[rVV10] PbFBr (P21/m): length of lattice vector b = 4.529 Å, c-axis lattice parameter = 6.632 Å, density ρ = 6.226 g/cm3, nearest-neighbor distance averaged over all atoms = 2.630 Å, average nearest-neighbor distance around Pb (CN = 3) = 2.436 Å
[DFT (LDA)] GePbS₄ (I4̄) (remark: doubtful: it includes the strain energy of another functional's geometry): ΔEf = -0.21 eV atom⁻¹
[DFT-PBEsol] Be3CdSe2Te2 (R3m): bulk modulus K = 60 GPa
[DFT-r2SCAN] GaInFeMn (Pmmm), -3% (010) biaxial strain: softest optical mode frequency at q = 0 (negative if unstable) = 107.8 1/cm
[r²SCAN+SOC] ZnCdTl₂F₆ (P4/mmm), +1.2% (001) biaxial strain: E(ε) − E(0) = 1.862 meV per atom, ⟨σ∥⟩ (tension positive) = 1.557 GPa
[rVV10] Sb₂S₃ (P2₁/c) (remark: without LO-TO splitting): top zone-centre optical mode = 320 1/cm
[HSE12s+SOC] BiNbO4 (P2/c): calculated smallest valence-to-conduction band gap at the same k-point = 3.197 eV, hole conductivity effective mass (directional harmonic mean) = 0.752 m0; vs expt.: BiNbO4 (P-1): optical gap = 3.36 eV (at an unstated temperature, by diffuse reflectance, on a polycrystal)
[MS-PBEl] Al₃AgLa₂CaGe₂ (Amm2): density of states within about 0.2 eV of the Fermi energy = 0.437 states/eV per atom
[r²SCAN+SOC] Al₃Pt₂W₂Ti (P4mm): average volume per atom = 15.1 Å^3/atom
[BEEF-vdW] Rh5Au4 (I4/mmm): average volume per atom = 16.2 Å^3/atom
[DFT (LDA)] Rb₂AsCl₅ (I4mm) (remark: without LO-TO splitting): top zone-centre optical mode = 378 1/cm
[evGW0@r²SCAN] Mg₂SiO₄ (P3̄m1), +1.5% (0001) biaxial strain: calculated energy gap = 7.91 eV; vs expt.: unstrained Mg2SiO4 (forsterite, Pnma): band gap = 8.8 eV
[DFT (LDA)] Ca₂H₂BrI (P4mm) (remark: without LO-TO splitting): top zone-centre optical mode = 990 1/cm
[DFT-PBEsol] Li2HfN2 (P-3m1) (remark: without LO-TO splitting): top zone-centre optical mode = 647 1/cm
[DFT-PBEsol] Sn₈AuCu (C222): average volume per atom = 24.1 Å^3/atom
[DFT-r2SCAN] ZnCuAgGeTe₄ (I4̄), -0.75% (001) biaxial strain (remark: without LO-TO splitting): top zone-centre optical mode = 221 1/cm
[DFT-r2SCAN] ZrMg₂S₄ (C2/m): low-frequency dielectric constant = 23.8
[GW (G₀W₀@r²SCAN)] SnCdAg₂STe₃ (Cm), uniaxially strained by -3% along [010], zero transverse strain: calculated energy gap = 0.63 eV
[HSE12s+SOC] RbCs₂PF₆ (Fm3̄m): average volume per atom = 20.3 Å^3/atom
[DFT-PBEsol] RuTiAl (I4mm), +4.5% shear strain between [110] and [001]: calculated energy gap = 0.00 eV
[DFT-PBEsol] Al₃PSb₂ (Imm2), +3% (001) biaxial strain: E(ε) − E(0) = 12.34 meV per atom, ⟨σ∥⟩ (tension positive) = 2.476 GPa
[MACE-MPA-0 (machine-learned potential)] Co2IrAl3 (P4/mmm): bulk modulus K = 210 GPa
[DFT-PBEsol] TiZr₃Hf₂N₆ (P6̄2m): average volume per atom = 11.3 Å^3/atom
[rVV10] PbSn₃Cl₄I₄ (P1) (remark: doubtful: it relaxed to a cell whose proportions differ from the given one's by over 8%): hole conductivity effective mass (directional harmonic mean) = 1.342 m0, VRH shear modulus G = 4.95 GPa, polycrystalline Young's modulus (Hill) = 13.67 GPa, maximum phonon frequency at Γ (simulation cell) = 188.1 1/cm, ΔE_mix vs. C2/m PbClI and C2/m SnClI = 0.159 meV per atom, ν (Hill average) = 0.382
[MACE-MPA-0 (machine-learned potential)] Sn₃GeSi (R3m), applied [11̄00]–[0001] shear of +1.8% (remark: without LO-TO splitting): top zone-centre optical mode = 299 1/cm
[DFT-r2SCAN] MnScAsO (P4/nmm), -0.5% (001) biaxial strain (remark: without LO-TO splitting): top zone-centre optical mode = 522 1/cm
[MS-B86bl] Zn₂HgSSe₂ (P3m1): average volume per atom = 24.2 Å^3/atom
[MACE-MPA-0 (machine-learned potential)] As₃O₄I (P4/mmm): ΔEf = -0.77 eV atom⁻¹
[DFT-PBEsol] Ce₃LiNa₂S₆ (C2/m): ΔEf = -1.72 eV atom⁻¹
[DFT-r2SCAN] Nb2Co3Al (Cmmm) (remark: without LO-TO splitting): top zone-centre optical mode = 398 1/cm
[DFT-r2SCAN] Pt₄I₅Br₃ (P1): ΔEf = -0.39 eV atom⁻¹
[DFT-r2SCAN] V₂Ca₂O₇ (C2/m): bulk modulus K = 80 GPa